Crystal & Symmetry & measured & Method & Result \\
\hline
CSi11 & P3m1 & - & PBEsol & Voigt–Reuss–Hill shear modulus 58.79 GPa; polycrystalline Young's modulus (Hill) 147.2 GPa; C11 171.1 GPa; C12 61.64 GPa; C13 51.16 GPa; C33 222.6 GPa \\
rutile HfO$_{2}$ & P4$_{2}$/mnm & HfO2 (P21/c): shear modulus 109.2 GPa (powder, sonic resonance at room temperature); HfO2 (monoclinic, P21/c): Young's modulus 240 GPa (298 K) & LDA & Voigt–Reuss–Hill shear modulus 109.1 GPa; polycrystalline Young's modulus (Hill) 284.7 GPa; C11 298.1 GPa; C12 217.7 GPa; C13 168.9 GPa \\